## HgSe (space group Pnma)
r2SCAN+rVV10 results
bulk modulus: 23 GPa
measured: HgSe (F-43m): bulk modulus = 48.3 GPa

## Mn2FeMoO6 (space group P1)
r2SCAN+U results
bulk modulus: 162 GPa

## TaAsTe (space group Immm)
r2SCAN results
bulk modulus: 104 GPa

## Zr5BN4 (space group I4/m)
r2SCAN results
bulk modulus: 239 GPa

## Ti$_2$WCo$_9$ (space group P$\bar{3}$m1)
r2SCAN results
bulk modulus: 236 GPa

## Y$_2$O$_2$(CN$_2$) (space group Immm)
r2SCAN results
bulk modulus: 103 GPa

## AlWN$_3$ (space group R$\bar{3}$)
r2SCAN results
bulk modulus: 249 GPa

## RbLiO2 (space group C2/m)
r2SCAN results
bulk modulus: 44 GPa

## Os$_2$Si (space group P6$_3$/mmc)
r2SCAN results
bulk modulus: 330 GPa

## L21 ScPd$_2$Ga
r2SCAN results
bulk modulus: 142 GPa

## Mn11IrPd6 (space group Pmm2)
r2SCAN results
bulk modulus: 124 GPa

## Re$_3$OsN (space group P6$_3$mc)
r2SCAN results
bulk modulus: 413 GPa

## Ba$_4$TiIr$_2$O$_{12}$ (space group R$\bar{3}$m)
r2SCAN results
bulk modulus: 69 GPa

## W$_3$IrC$_2$ (space group P$\bar{6}$m2)
r2SCAN results
bulk modulus: 374 GPa

## CaIn$_2$As$_2$ (space group R$\bar{3}$m)
r2SCAN+rVV10 results
bulk modulus: 55 GPa

## CaPb$_3$Se$_4$ (space group Pm$\bar{3}$m)
r2SCAN+rVV10 results
bulk modulus: 54 GPa

## SiO$_2$ (space group Pn$\bar{3}$m)
r2SCAN results
bulk modulus: 303 GPa
measured: SiO2 (amorphous): bulk modulus = 36 GPa (adiabatic)

## LuTiO$_3$ perovskite
r2SCAN+U results
bulk modulus: 189 GPa

## Bi$_3$Sb$_5$Te$_2$Se$_7$S$_3$ (space group P2$_1$/m)
r2SCAN+rVV10 results
bulk modulus: 25 GPa

## brucite-type Mn(OH)$_2$
r2SCAN+U results
bulk modulus: 50 GPa
measured: bulk modulus = 41 GPa (powder, neutron diffraction under pressure)

## MnFeB$_4$ (space group Cmmm)
r2SCAN results
bulk modulus: 209 GPa

## Ir$_4$O (space group Pm$\bar{3}$m)
r2SCAN results
bulk modulus: 279 GPa

## LaHg$_2$ (space group P6/mmm)
r2SCAN results
bulk modulus: 58 GPa

## K$_2$CoO$_3$ (space group C2/m)
r2SCAN results
bulk modulus: 37 GPa

## FeWCl$_6$ (space group Cm)
r2SCAN+U+rVV10 results
bulk modulus: 15 GPa

## ScCr$_2$N$_2$ (space group R$\bar{3}$m)
r2SCAN results
bulk modulus: 159 GPa

## CsK$_4$BaMg$_8$Ga$_8$(NO)F$_{48}$·2H$_2$O (space group P1)
r2SCAN results
bulk modulus: 52 GPa

## Mg2Ta7V2Be32C26 (space group P4/mmm)
r2SCAN results
bulk modulus: 218 GPa

## V14Mo31N48 (space group P-31m)
r2SCAN results
bulk modulus: 348 GPa

## In$_3$WO$_6$ (space group P$\bar{1}$)
r2SCAN+U results
bulk modulus: 182 GPa

## K8Os3Nb5O24 (space group Pm-3m)
r2SCAN results
bulk modulus: 201 GPa

## CuMnSbO$_4$F$_2$ (space group Pna2$_1$)
r2SCAN+U results
bulk modulus: 162 GPa